Simulation summary

PET-MAD-S 1.6 (machine-learned potential) gives InAuHf (space group Cmcm) an atomic volume of 21.5 Å3/atom.

r2SCAN+rVV10 gives ZrFe4Pd (space group F-43m) an atomic volume of 13.7 Å3/atom.

DFT (PBEsol) predicts that HfSnO3 (space group R-3c) has an atomic volume of 13.5 Å3/atom.

MACE-MPA-0 (machine-learned potential) gives Zn3MgCsSb3 (space group Pmm2) an atomic volume of 30.1 Å3/atom.

DFT (r2SCAN) predicts that tetragonal silicon disulfide (+0.5% strain applied along the [100] axis) has an atomic volume of 22.3 Å3/atom. Experiment gives unstrained SiS2 (I-42d) a volume of 21.34 Å³/atom (diffraction).

DFT (PBEsol) gives TaIrSi (space group F-43m) an atomic volume of 17.1 Å3/atom. As measured, TaIrSi (Pnma) has a volume of 14.64 Å³/atom (diffraction).

PET-OMAD-S (machine-learned potential) predicts that BiPb4Au4Sb3 (space group P-43m) has an atomic volume of 27.1 Å3/atom.

DFT (PBEsol) predicts that hexagonal ditantalum nitride (space group P-31m) has an atomic volume of 13.1 Å3/atom.